According to revPBE+D3, rock salt cesium fluoride (remark: of the electrons alone, at long wavelengths) has a refractive index of 1.50 and a Δn of 0.000. As measured, it has a refractive index of 1.478 (at 589.3 nm, immersion method).

At the DFT-PBEsol level, orthorhombic potassium sulfate shows an isotropic shear modulus of 15.3 GPa, an isotropic Young's modulus of 39.4 GPa, an isotropic Poisson's ratio of 0.285, a single-crystal elastic constant C11 of 56.1 GPa, a single-crystal elastic constant C12 of 21.0 GPa and a single-crystal elastic constant C13 of 19.5 GPa. When it is measured, the shear modulus is 17.4 GPa, the Young's modulus is 44.1 GPa and the Poisson's ratio is 0.27.